First-principles data

monoclinic GaNiO2 [P2_1/m] by r2SCAN => magnetic moment per atom 0.00 μ_B/atom
trigonal O3TlY [P-3c1] by r2SCAN, of the electrons alone, at long wavelengths => n_max − n_min 0.113, refractive index 2.212
AgGaGeSiAs4 [I-4], temperature: 300, grain: 50 by r2SCAN => lattice thermal conductivity along the most conductive direction at 300 K (BTE, r2SCAN) 9.97 W/m-K, mean κ_lat at 300 K with no phonon–isotope scattering (r2SCAN phonon BTE) 9.46 W/m-K, four-phonon scattering fraction for heat-carrying modes at 300 K from the Boltzmann transport equation with r2SCAN 12.1 %, r2SCAN BTE mean free path Λ_50 at 50% thermal conductivity accumulation at 300 K 241.0 nm, r2SCAN-BTE κ_l ∥ a at 300 K 9.97 W/m-K, lattice thermal conductivity along the b axis at 300 K (BTE, r2SCAN) 9.97 W/m-K
orthorhombic BaKSi2Te8TlZn2 [P222], temperature: 300 by Boltzmann equation in r2SCAN => average lattice thermal conductivity at 300 K (r2SCAN) 0.36 W/m-K, smallest eigenvalue of the κ_L tensor at 300 K (r2SCAN-BTE) 0.21 W/m-K, κ_L anisotropy (max/min) at 300 K from the r²SCAN phonon BTE 2.92, ⟨Γ/ω⟩ (phonon BTE, r2SCAN, 300 K) 6.11 %, fraction of the phonon thermal conductivity carried by interband tunneling at 300 K (r2SCAN BTE) 31.36 %
tetragonal ReSi2V5 [P-4m2] by r2SCAN => theoretical electronic band gap 0.00 eV
orthorhombic gadolinium aluminate by Boltzmann equation in r2SCAN (remark: without scattering by spins) => ratio of the largest to the smallest principal lattice thermal conductivity at 300 K calculated with r2SCAN 1.3, smallest principal value of the lattice thermal conductivity tensor at 300 K calculated with the r²SCAN functional 8.64 W/m-K, direction-averaged lattice contribution to the thermal conductivity at 300 K from Boltzmann transport theory at the r2SCAN level 9.90 W/m-K
VReS4 [Pnma], (001) surface by r2SCAN+rVV10 => ionization potential 5.65 eV
MoCr2C [Cmcm] by r2SCAN => magnetic moment per atom 0.00 μ_B/atom
trigonal Ni11O12 [P-3m1] by r2SCAN+U => shear modulus G 98 GPa, Young's modulus 253 GPa
triclinic ordered K0.25Li0.75LuSiO4 [P1] by r2SCANh => theoretical smallest direct gap 6.08 eV, density 5.48 g/cm³, energy relative to the most stable decomposition products 34 meV per atom
vacancy-ordered double perovskite potassium hexachlorotitanate by r2SCAN+U+rVV10 => shear modulus G 11 GPa, Young's modulus 27 GPa
trigonal V2CH2 (0001) [P-3m1] by PBEsol => E_surf 1.22 J/m²
tetragonal AgAuCdGeTe4 [I-4] by r2SCAN => formation energy from the elements -0.18 eV/atom
hexagonal InZn [P6_3/mmc] by r2SCAN+rVV10 => spin polarization of the current (negative for minority spin) 0.00 %, root-mean-square Fermi speed ⟨v_F²⟩^(1/2) 13.73 10⁵ m/s, minimum plasma energy ħω_p over all directions 7.88 eV, ρλ 10.0 10⁻¹⁶ Ω m², best-axis resistivity scaling figure of merit ρ_0 × λ 9.5 10⁻¹⁶ Ω m², ρλ along the worst axis 11.2 10⁻¹⁶ Ω m²
MgZn4Se5 [P3m1], (10-11) surface by r2SCAN => E_surf 0.49 J/m²
BePo [P63mc] by r2SCAN => atomic volume 25.3 A^3/atom
tetragonal CuFSSr [P4/nmm] by HSE06 => theoretical smallest direct gap 2.87 eV, theoretical electronic band gap E_g with SOC included 2.86 eV; vs expt.: band gap 3.1 eV
triclinic Be2(BO3)(OH)·H2O [P1] by r2SCAN => magnetic moment per atom 0.00 μ_B/atom
cubic B3Li3O12Te2 [Ia-3d] by MPB, on r2SCAN with the gap of HSE06 => lower wavelength bound of a waveguide's anomalous-dispersion regime 588 nm
hexagonal AuIn11Rb8 [P6_3/m] by r2SCAN => magnetic moment per atom 0.00 μ_B/atom
orthorhombic As2SSc3 (010) [Immm] by r2SCAN+rVV10 => E_surf 0.88 J/m²
CsNaY3(O2)F9 [P-6m2] by HSE06 => theoretical smallest direct gap 6.76 eV
rhombohedral LaSe2Tl [R-3m] by r2SCANh => theoretical smallest direct gap 3.02 eV, density 6.43 g/cm³, energy relative to the most stable decomposition products -31 meV per atom
Ni2Al3Ge [Pn-3m], (110) surface, no spin by r2SCAN => E_surf 1.60 J/m²
triclinic Cs3CuO3 [P-1] by r2SCAN+U => theoretical electronic band gap E_g with SOC included 1.31 eV
triclinic Cu3K5O4 [P-1] by r2SCAN+U => theoretical smallest direct gap 1.62 eV
orthorhombic Bi3O7Sn [C222_1] by r2SCAN => atomic volume 14.6 A^3/atom
hexagonal C2GaHf4Sn [P-6m2], spin-orbit: if heavy by the bands' velocities (r2SCAN, with PBEsol's spin-orbit correction) => unscreened plasma frequency (r2SCAN, spin-orbit corrected where applicable) 4.22 eV
ZrTiN2 [R-3m] by PBEsol => atomic volume 10.6 A^3/atom
cubic zinc peroxide by HSE06 => theoretical electronic band gap 4.52 eV; vs expt.: ZnO2 (Pa-3): band gap 4.6 eV (nanostructure, optical absorption)
rhombohedral Al8Be2O16Si [R3m] by r2SCAN => shear modulus G 128 GPa, Young's modulus 320 GPa
orthorhombic GeSSe [I2_12_12_1] by HSE06 => theoretical electronic band gap 2.72 eV